First-principles data

compound; space group; case; method; result; experiment
samarium orthoaluminate perovskite; -; -; LDA; "unit-cell parameter a 5.230 angstrom; b lattice parameter 7.382 angstrom; unit-cell parameter c 5.227 angstrom"; a = 5.29, b = 7.474, c = 5.291 Å (diffraction, on the paper's own axes)
orthorhombic Ba2SiO4; Pnma; on the r2SCAN structure; B3LYP; calculated bandgap 6.8 eV; -